U4Ru7As6 (Im-3m): calculated and measured properties

Volume
- calculated, DFT (PBE): 17.06 Å³/atom
- calculated, r2SCAN meta-GGA: 17.11 Å³/atom
- measured: 16.85 Å³/atom (diffraction)